First-principles data

Crystal; Symmetry; Theory; Average volume per atom [Å3/atom]; observed
Sc4Ni4Ga3Si; P2/m; GGA-PBEsol; 14.5; -
LiNaH6Si4O12; No. 9; MACE-MPA-0 (machine-learned potential); 11.0; -
Zr2AuGe2; P4/mbm; PET-OMat-S (machine-learned potential); 18.7; -
KCuO2; Cmcm; GGA-PBEsol; 17.3; volume 17.33 Å³/atom (diffraction)
Sc2AsTe; No. 12; HSE; 22.7; -
La4H11F; No. 8; GGA-PBEsol; 11.8; -
Ta4HfN4; No. 87; PET-OMAD-S (machine-learned potential); 11.5; -
Ni2VTa5; No. 115; PET-OMat-S (machine-learned potential); 15.9; -
HfPo; No. 194; GGA-PBEsol; 24.6; volume 23.95 Å³/atom (diffraction)
PtSnS4; No. 10; HSE06+D3; 21.0; -
PbGe8C; No. 8; GFN1-xTB (tight binding); 23.4; -
Pt4Ni2CoFe; No. 139; HISS; 13.8; -
LiCsSeO4; No. 216; HSE; 19.4; -
Y2SiSe; No. 166; PET-OMat-S (machine-learned potential); 24.8; -
Li4Cs4SeS3; No. 8; r²SCAN; 36.2; -
IrPb; Cmcm; r²SCAN; 21.1; IrPb (P63/mmc): volume 19.21 Å³/atom (diffraction)